AuAgS (Cmcm) by LDA (remark: doubtful: it relaxed to a cell whose proportions differ from the given one's by over 8%) → volume 18 A^3/atom
Pd (Fm-3m), at 20 GPa by PET-MAD-S 1.6 (machine-learned potential) → volume 14 A^3/atom; vs measured: Pd (Fm-3m) at ambient pressure: volume 14.75 Å³/atom (diffraction)